{"compound": "YFeScCrN4", "space_group": "Cmmm", "method": "r²SCAN", "D_calc [g cm⁻³]": 5.73, "signed distance to the hull of all other phases (positive above) [meV per atom]": 52, "DOS at the Fermi level [per eV per atom]": 0.07}
{"compound": "Lu2In3P5", "space_group": "P2_1/c", "method": "r2SCAN+rVV10", "enthalpy of formation [eV/atom]": -0.86}
{"compound": "AlWO5", "space_group": "Pc", "method": "HSE06+D3", "maximum magnetic moment on an individual atom [Bohr magnetons]": 0.55, "magnetization [T]": 0.00, "min(E_non-FM) − EFM [meV per magnetic atom]": -4}
{"compound": "NaBaTaReO6", "space_group": "P4_2/mmc", "system": "(112) slab", "method": "r²SCAN", "surface formation energy [J/m²]": 1.56}
{"compound": "CaCd2P2", "space_group": "P-3m1", "method": "r²SCAN", "calculated Eg [eV]": 1.34, "experimental value": "band gap = 1.58 eV (powder, photoluminescence)"}
{"compound": "Ba2NiAlN3", "space_group": "P21/c", "method": "r2SCAN+rVV10", "enthalpy of formation [eV/atom]": -0.93}
{"compound": "Y2Sc2ZrP3", "space_group": "Imm2", "method": "r2SCAN+rVV10", "V/N [Å³ per atom]": 20.4}
{"compound": "Fe9Ga7", "space_group": "Cmmm", "method": "LDA", "spin-spiral wave vector magnitude q from the generalized Bloch theorem [° per nm]": 354}
{"compound": "Al3O4", "space_group": "C2/m", "method": "r²SCAN", "enthalpy of formation [eV/atom]": -3.08}
{"compound": "Sr3LaScN4", "space_group": "P4mm", "method": "r²SCAN", "V/N [Å³ per atom]": 19.5}
{"compound": "TlYbZnCl7", "space_group": "P-1", "method": "PBEsol", "Hubbard-I promotion energy of an f electron into empty conduction states [eV]": 7.1}
{"compound": "Cr2Nb13O15", "space_group": "C2/m", "method": "r²SCAN", "D_calc [g cm⁻³]": 7.05, "signed distance to the hull of all other phases (positive above) [meV per atom]": 41, "atomisation energy per atom [eV/atom]": 6.59, "DOS at the Fermi level [per eV per atom]": 0.29}